Benchmark for antiperovskite Ca3PbO

### Volume
| source | value | notes |
|---|---|---|
| experiment | 22.77 Å³/atom | diffraction |
| SevenNet-0+D3(BJ) (machine-learned potential) | 22.17 Å³/atom | calculated |
| LAK | 23.4 Å³/atom | calculated |
| PET-OMAD-S (machine-learned potential) | 22.08 Å³/atom | calculated |
| DFT-r2SCAN | 22.63 Å³/atom | calculated |
| DFT (LDA) | 21.26 Å³/atom | calculated |
| MS2 | 22.8 Å³/atom | calculated |
| AM05 | 22.3 Å³/atom | calculated |
| DFT-PBE | 23.2 Å³/atom | calculated |
| revTPSS | 22.91 Å³/atom | calculated |
| DFT-HSE06 | 22.8 Å³/atom | calculated |
| SG4 | 22.34 Å³/atom | calculated |
| SevenNet-0 (machine-learned potential) | 23.28 Å³/atom | calculated |
| DFT-PBEsol | 22.16 Å³/atom | calculated |
| vdW-DF-cx | 22.33 Å³/atom | calculated |

### Lattice constant a
| source | value | notes |
|---|---|---|
| experiment | 4.85 Å | single crystal, 295 K, single-crystal X-ray diffraction |
| experiment | 4.847 Å | diffraction |
| DFT-r2SCAN | 4.846 Å | calculated |
| DFT-PBEsol | 4.804 Å | calculated |
| DFT-PBE | 4.873 Å | calculated |